Simulation summary

In the lab, C6H14N4O6 (P21/c) shows a volume of 9.32 Å³/atom (200 K, diffraction). When C6H14N4O6 [P21/c] is calculated with r²SCAN+D3(BJ), the volume is 8.4 Å³ per atom.
Experimentally, unstrained LiNbO2 (P63/mmc) has a volume of 9.66 Å³/atom (diffraction). We ran DFT (PBEsol) on LiNbO2 [P63/mmc] (+3% uniaxial strain along [1-100]) and found that its volume is 9.6 Å³ per atom.
When orthorhombic ordered Rb0.5K0.5CO [#63] (-3% [010] uniaxial strain) is calculated with r2SCAN meta-GGA, the volume is 17.1 Å³ per atom.
When hexagonal CGaTaZr [#186] is calculated with DFT (PBEsol), the volume is 15.1 Å³ per atom.
When Pt2PbSi2 [P63/mmc] is calculated with BEEF-vdW, the volume is 19.9 Å³ per atom.
In experiments on unstrained GeO2 (P42/mnm), the volume is 9.20 Å³/atom (diffraction). We ran DFT-LDA on α-PbO2-type GeO2 [Pbcn] (-1% biaxial strain in the (010) plane) and found that its volume is 9.1 Å³ per atom.
We ran SevenNet-l3i5 (machine-learned potential) on tetragonal AgGa4Ni [#123] (remark: doubtful: it relaxed to a cell whose proportions differ from the given one's by over 8%) and found that its volume is 17.7 Å³ per atom.
We ran MACE-MPA-0 (machine-learned potential) on Sn6Ge5Si5 [P3m1] and found that its volume is 26.4 Å³ per atom.
When FePd3Au [Cmcm] is calculated with r2SCAN meta-GGA, the volume is 15.0 Å³ per atom.
We ran r2SCAN meta-GGA on triclinic O11P4Ta2 [#2] and found that its volume is 15.1 Å³ per atom.
We ran MS-B86bl on trigonal PtSc3Zn2 [#164] and found that its volume is 18.4 Å³ per atom.
We ran MS2 on trigonal BrO6RhSr [#149] and found that its volume is 13.5 Å³ per atom.